Simulation summary

At the GFN1-xTB (tight binding) level, trigonal AlGa2P3 (P3m1) ([11-20], [1-100] shear strain component = +1.2%) shows a strain energy of 0.407 meV/atom and a τ_shear of 0.497 GPa.
According to PBEsol, Zn5SeTe4 (Imm2) has a harmonic mean of the directional hole effective masses of 0.195 m0.
According to PBEsol, tetragonal ordered Hf0.5Zr0.5O2 (I41/a) (remark: doubtful) has a harmonic mean of the directional hole effective masses of 1.637 m0.
According to RPBE, HfTi3N2 (Amm2) has a mean atomic volume of 14 Å3/atom.
When TlCl (cubic, Pm-3m) is measured, the bulk modulus is 23.56 GPa. At the LDA level, TlCl (Fm-3m) shows a bulk modulus B of 29 GPa.
At the WC level, tetragonal NbLi2Se2 (P-4m2) shows a lowest optical-branch frequency at the BZ center (negative for an imaginary mode) of 70.22 cm-1.
At the PET-MAD-S 1.6 (machine-learned potential) level, HfSiC2 (P3m1) shows an elastic stiffness c44 of 50.03 GPa and a Poisson's ratio νH in the Hill approximation of 0.290.
At the PBE level, trigonal MnPt2Se3 (P-3m1) (at the lattice parameters of Pt2HgSe3) shows a D(E) averaged from about 0.4 eV below to about 0.4 eV above EF of 0.322 states/eV per atom, an electron spin polarization in an energy window around EF of -43.05 % and a maximum local spin moment of 4.568 μB.
At the MACE-MPA-0 (machine-learned potential) level, trigonal Al2Zr8C3N3 (P-3m1) shows an E_f of -1.1 eV/atom.
According to SevenNet-l3i5 (machine-learned potential), tetragonal Zr2LaKO6 (I-42m) (-1.2% (001) biaxial strain) has a mean atomic volume of 14 Å3/atom.
Measurements on unstrained NaNO2 (Imm2) find a volume of 13.00 Å³/atom (30 K, diffraction). According to LDA, ferroelectric NaNO2 (-3.6% (100) biaxial strain) has a mean atomic volume of 12 Å3/atom.
At the PBE level, orthorhombic ordered Ta0.5Nb0.5O2 (Cmmm) (at 2.5 GPa) shows a D(E) averaged from about 0.2 eV below to about 0.2 eV above EF of 0.501 states/eV per atom.
At the r2SCAN level, tetragonal YCd2CP (P4mm) shows a mass density of 5.854 g cm⁻³, a mean nearest-neighbour distance of 2.384 Å and a cell length a of 4.182 Å.
According to PBEsol, rhombohedral GaInS3 (R32) (+1.6% (0001) biaxial strain) has a mean atomic volume of 20 Å3/atom.
At the PBEsol level, half-Heusler BiNiY shows a G_VRH of 55.16 GPa, a Hill Young's modulus EH of 137.5 GPa, an elastic stiffness c11 of 184.8 GPa, an elastic stiffness c12 of 43.19 GPa, an elastic stiffness c44 of 46.63 GPa and a Poisson's ratio νH in the Hill approximation of 0.246.
As measured, unstrained NiO (Fm-3m) has an ordered moment of 2 μB (for Ni, bulk). According to LDA, cubic NiO (Fm-3m) (under biaxial strain of +1.6% in the (110) plane, other dimensions fixed) (remark: not the ground state) has a D(E) averaged from about 0.2 eV below to about 0.2 eV above EF of 1.034 states/eV per atom, an average vF of 3.889 10⁵ m/s and a maximum local spin moment of 0.000 μB.